First-principles data

In experiments on Zr2Ni (I4/mcm), the volume is 18.47 Å³/atom (diffraction). C16 Zr<sub>2</sub>Ni was studied in r2SCAN-L, where its mean atomic volume equals 18.5 Å³ per atom.

hexagonal chromium(I) hydride [P6<sub>3</sub>/mmc, no. 194] was studied in HSE06+D3, where its mean atomic volume equals 8.3 Å³ per atom.

When Nd3Ni13B2 (P6/mmm) is measured, the volume is 13.14 Å³/atom (diffraction). Within HSE06, hexagonal Nd<sub>3</sub>Ni<sub>13</sub>B<sub>2</sub> [P6/mmm, no. 191] is found to have a mean atomic volume of 13.2 Å³ per atom.

When NaVO3 (Cc) is measured, the volume is 13.74 Å³/atom (diffraction). α-sodium trioxovanadate(V) was studied in optB86b-vdW, where its mean atomic volume equals 14.0 Å³ per atom.

Experiment gives PdCu3 (Pm-3m) a volume of 12.56 Å³/atom (diffraction). Cu3Au-type PdCu<sub>3</sub> was studied in revTPSS, where its mean atomic volume equals 12.2 Å³ per atom.

When TlSe (I4/mcm) is measured, the volume is 28.02 Å³/atom (diffraction). Within vdW-DF-cx, tetragonal TlSe [I4/mcm] is found to have a mean atomic volume of 27.6 Å³ per atom.

Experiment gives FeSO4·H2O (C2/c) a volume of 10.12 Å³/atom (diffraction). kieserite-type FeSO<sub>4</sub>·H<sub>2</sub>O was studied in LAK, where its mean atomic volume equals 10.2 Å³ per atom.

When W10O29 (P2/m) is measured, the volume is 13.67 Å³/atom (diffraction). Within r2SCAN+D4, W10O29 [P2/m] is found to have a mean atomic volume of 13.8 Å³ per atom.

In the lab, WOCl4 (I4) shows a volume of 23.94 Å³/atom (diffraction). Within revTPSS, tetragonal tungsten(VI) oxytetrachloride [I4, no. 79] (remark: it relaxed far from the starting structure) is found to have a mean atomic volume of 36.5 Å³ per atom.

Within PBE, hexagonal Sc<sub>5</sub>Ge<sub>3</sub> [P6<sub>3</sub>/mcm, no. 193] is found to have a mean atomic volume of 20.3 Å³ per atom.

Measurements on Pd2Ga (Pnma) find a volume of 14.43 Å³/atom (295 K, diffraction). orthorhombic Pd<sub>2</sub>Ga [Pnma, no. 62] was studied in PBE0, where its mean atomic volume equals 14.7 Å³ per atom.

Experimentally, GeP (C2/m) has a volume of 20.75 Å³/atom (90 K, diffraction). monoclinic GeP [C2/m] was studied in RPBE (remark: it relaxed far from the starting structure), where its mean atomic volume equals 30.9 Å³ per atom.

Measurements on ZrN (Fm-3m) find a volume of 11.99 Å³/atom (diffraction). Within r2SCANh, rock salt zirconium mononitride is found to have a mean atomic volume of 12.0 Å³ per atom.

In the lab, AlN (P63mc) shows a volume of 10.43 Å³/atom (diffraction). w-aluminium nitride was studied in BEEF-vdW, where its mean atomic volume equals 10.7 Å³ per atom.

Experiment gives HoNiSb (F-43m) a volume of 20.74 Å³/atom (diffraction). Within HSE06, HoNiSb [F-43m] is found to have a mean atomic volume of 20.7 Å³ per atom.

In experiments on NdGaO3 (Pnma), the volume is 11.44 Å³/atom (diffraction). Within LDA, perovskite NGO is found to have a mean atomic volume of 11.2 Å³ per atom.

Experimentally, NaAl11O17 (P63/mmc) has a volume of 10.53 Å³/atom (diffraction). beta-alumina (NaAl<sub>11</sub>O<sub>17</sub>) was studied in SCAN, where its mean atomic volume equals 10.5 Å³ per atom.

As measured, ScPt3 (Pm-3m) has a volume of 15.50 Å³/atom (diffraction). Within r2SCAN, L12 ScPt3 [Pm-3m] is found to have a mean atomic volume of 15.7 Å³ per atom.

Experimentally, Cu2ZnSnS4 (I-4) has a volume of 20.02 Å³/atom (293 K, diffraction). Within r2SCAN, kesterite copper zinc tin sulfide is found to have a mean atomic volume of 19.8 Å³ per atom.

In the lab, CsPbI3 (Pnma) shows a volume of 44.51 Å³/atom (295 K, diffraction). δ-caesium lead iodide was studied in MS2, where its mean atomic volume equals 46.1 Å³ per atom.

Experiment gives MgMoO4 (C2/m) a volume of 13.23 Å³/atom (293 K, diffraction). Within optB88-vdW, beta-magnesium molybdate is found to have a mean atomic volume of 13.6 Å³ per atom.

As measured, K2CuIn3Se6 (C2/c) has a volume of 28.88 Å³/atom (293 K, diffraction). Within BLYP, monoclinic K<sub>2</sub>CuIn<sub>3</sub>Se<sub>6</sub> [C2/c, no. 15] (remark: it relaxed far from the starting structure) is found to have a mean atomic volume of 32.9 Å³ per atom.

Measurements on DyVO4 (I41/amd) find a volume of 13.42 Å³/atom (diffraction). Within SCAN, tetragonal dysprosium orthovanadate [I4<sub>1</sub>/amd, no. 141] is found to have a mean atomic volume of 13.1 Å³ per atom.

Experimentally, Sb5O7I (P21/c) has a volume of 19.20 Å³/atom (diffraction). Within r2SCAN, 2MC-Sb<sub>5</sub>O<sub>7</sub>I is found to have a mean atomic volume of 20.0 Å³ per atom.